{"formula": "CsVCl6", "sg": "F-43m", "xc": "WC", "remark": "doubtful", "hole effective mass (harmonic mean over directions) [m_0]": 3.070}
{"formula": "Ti3B2O", "sg": "Immm", "xc": "r²SCAN-L", "near-Fermi-level density of states (DOS, window half-width ≈ 0.4 eV) [states/eV per atom]": 0.245}
{"formula": "Mg5MnS6", "sg": "C2/m", "xc": "HSE12s", "magnetic moment per atom [μB/atom]": 0.42}
{"formula": "ZrTiPd2Si2", "sg": "P-4m2", "xc": "HSE06", "calculated band-gap energy [eV]": 1.07}
{"formula": "C8H7SbTe2", "sg": "P21", "case": "-0.5% (001) biaxial strain", "xc": "rVV10", "remark": "doubtful: the cell isn't fully relaxed", "mean atomic volume [A^3/atom]": 14.1}
{"formula": "Pt5Se6Te4", "sg": "P-3m1", "case": "uniaxial strain ε = -0.75% along [1-100]", "xc": "rVV10", "near-Fermi-level density of states (DOS, window half-width ≈ 0.4 eV) [states/eV per atom]": 0.396, "strain energy E_s [meV per atom]": 0.427, "longitudinal stress in uniaxial tension (+) or compression (−) [GPa]": -0.764}
{"formula": "HfPd", "sg": "P4/nmm", "case": "-3% (110) biaxial strain", "xc": "PBEsol", "mean atomic volume [A^3/atom]": 17.0}
{"formula": "CoInSn", "sg": "F-43m", "xc": "PBEsol+DMFT", "largest long-lived d-shell local moment in the paramagnetic state [μB]": 0.211, "largest instantaneous d-shell moment m_inst [μB]": 1.357, "mass enhancement m*/m": 1.372}
{"formula": "UBC", "sg": "Cmcm", "case": "+2.4% biaxial strain in the (001) plane", "xc": "r²SCAN+D3(BJ)+SOC", "near-Fermi-level density of states (DOS, window half-width ≈ 0.2 eV) [states/eV per atom]": 1.487, "strain energy E_s [meV per atom]": 19.31, "average in-plane stress (σ_xx + σ_yy)/2 (tensile > 0) [GPa]": 10.47}
{"formula": "FeCo6Pt7", "sg": "C2/m", "case": "+2% biaxial strain in the (001) plane", "xc": "PBEsol", "near-Fermi-level density of states (DOS, window half-width ≈ 0.4 eV) [states/eV per atom]": 1.130, "electron spin polarization in an energy window around E_F [%]": -55.46, "highest spin magnetic moment among all atomic sites [μB]": 2.955, "strain energy E_s [meV per atom]": 11.74, "average in-plane stress (σ_xx + σ_yy)/2 (tensile > 0) [GPa]": 7.064}
{"formula": "LiHg2AlSe4", "sg": "I-4", "xc": "r2SCAN", "G_VRH [GPa]": 16.63, "aggregate Young's modulus Y (VRH) [GPa]": 44.32, "c11 [GPa]": 58.03, "c12 [GPa]": 38.94, "c13 [GPa]": 36.63}
{"formula": "CH3N3O2Se", "sg": "P-1", "case": "-0.8% (010) biaxial strain", "xc": "HSE06+BSE", "exciton binding energy (lowest direct state) [eV]": 3.269, "energy of the first bright exciton [eV]": 3.100}
{"formula": "BaCaAl2O5", "sg": "Cm", "case": "with the lattice vectors of SrCaAl2O5", "xc": "sX-LDA", "optical absorption threshold at 10 per micron [eV]": 5.137, "optical reflectance for 589 nm light [%]": 10.30, "RI at 589 nm": 1.946, "absorption index k at 589 nm": 0.000, "RI at 193 nm": 2.236, "absorption index k at 193 nm": 0.220}
{"formula": "Fe5Ga2Si", "sg": "I4/mmm", "xc": "SevenNet-0 (machine-learned potential)", "bulk modulus B_0 [GPa]": 164}
{"formula": "carbon disulfide", "sg": "Cmce", "case": "2 GPa", "observed": "CS2 (Cmce) at ambient pressure: highest zone-centre phonon 1530 cm⁻¹ (ATR infrared)", "xc": "HSE06+D3", "remark": "without LO-TO splitting", "ω_max(Γ) [cm-1]": 1597}
{"formula": "Ta2CrPd9", "sg": "P4/mmm", "xc": "MVS", "near-Fermi-level density of states (DOS, window half-width ≈ 0.4 eV) [states/eV per atom]": 0.443, "electron spin polarization in an energy window around E_F [%]": 46.45, "highest spin magnetic moment among all atomic sites [μB]": 3.881}
{"formula": "CdHg3Zn4Se8", "sg": "P3m1", "xc": "LDA", "remark": "doubtful: it includes the strain energy of another functional's geometry", "E_form [eV atom⁻¹]": -0.44}
{"formula": "C7H9NO2Se", "sg": "P1", "xc": "LDA", "calculated band-gap energy [eV]": 3.96}
{"formula": "SrNi2In2", "sg": "C2/m", "xc": "HSE06", "mean atomic volume [A^3/atom]": 21.4}
{"formula": "Ba4AsBr5", "sg": "Immm", "xc": "HSE06", "calculated E_g^dir [eV]": 2.283}
{"formula": "TiPtIn", "sg": "P63/mmc", "xc": "RPA@r²SCAN", "E_form [eV atom⁻¹]": -0.63}
{"formula": "MgCdCu3Ga", "sg": "P63mc", "xc": "HSE06", "near-Fermi-level density of states (DOS, window half-width ≈ 0.4 eV) [states/eV per atom]": 0.160}
{"formula": "CdScAlSe2Te2", "sg": "C2", "xc": "HSE06", "calculated band-gap energy [eV]": 1.95}
{"formula": "Ir2CoPt", "sg": "P4mm", "case": "up-up-down-down magnetic structure", "xc": "HSE06", "magnetic moment per atom [μB/atom]": 0.00}
{"formula": "Tl2PdF3Cl", "sg": "Amm2", "xc": "WC", "calculated band-gap energy [eV]": 1.05}
{"formula": "Ti2RhCu3Al2", "sg": "P3m1", "xc": "r2SCAN", "near-Fermi-level density of states (DOS, window half-width ≈ 0.2 eV) [states/eV per atom]": 0.559}
{"formula": "In2Si", "sg": "Fm-3m", "xc": "vdW-DF-cx", "remark": "without LO-TO splitting", "ω_max(Γ) [cm-1]": 185}
{"formula": "LiVNO", "sg": "Pmmn", "xc": "r2SCAN", "near-Fermi-level density of states (DOS, window half-width ≈ 0.2 eV) [states/eV per atom]": 0.354}
{"formula": "CaTeO3", "sg": "P21/c", "observed": "CaTeO3 (phase not stated): formation enthalpy -1123 kJ/mol", "xc": "MS2", "remark": "doubtful: it includes the strain energy of another functional's geometry", "E_form [eV atom⁻¹]": -2.11}
{"formula": "ZrTi4Ir", "sg": "C2/m", "case": "+1.5% (001) biaxial strain", "xc": "BEEF-vdW", "mean atomic volume [A^3/atom]": 17.6}
{"formula": "Sc2TiN3", "sg": "Cmcm", "xc": "PBEsol", "E_form [eV atom⁻¹]": -2.02}
{"formula": "ScSbS", "sg": "P4/nmm", "case": "uniaxial strain ε = +1.5% along [001]", "xc": "r2SCAN", "calculated band-gap energy [eV]": 0.00}